Computed values

Formula, Space group, Case, Theory, Remark, Volume [Å³ per atom], experiment
Ru, -, under uniaxial strain of +0.75% in the [11-20] direction, WC, -, 13.5, unstrained Ru (P63/mmc): volume = 13.55 Å³/atom (diffraction)
intermetallic Pd3Sn, "P6_3/mmc, no. 194", -, PBEsol, -, 15.7, Pd3Sn (Pm-3m): volume = 15.61 Å³/atom (diffraction)
Ag3PSe4, Pmn21, +3% biaxial strain in the (001) plane, HSE06, doubtful: this method may have relaxed the cell to another structure than the given one, 26.2, -
PtNi2Ge4 (platinum nickel germanide), "R-3m, no. 166", (0001)-plane biaxial strain: -2.4%, PBEsol, -, 14.7, -
La2BiAsO4Te2, "Amm2, no. 38", -, PBEsol, -, 19.7, -
C13H6F4O4Te, "P2_12_12_1, no. 19", -, vdW-DF3-opt1, -, 10.9, -
intermetallic VWMoPd, "P4mm, no. 99", ordered P4mm structure with 43% unlike-atom pairs, PBEsol, -, 14.6, -
Sc4ZrAg, P4/mmm, +1.6% biaxial strain in the (001) plane, HSE06, -, 23.9, -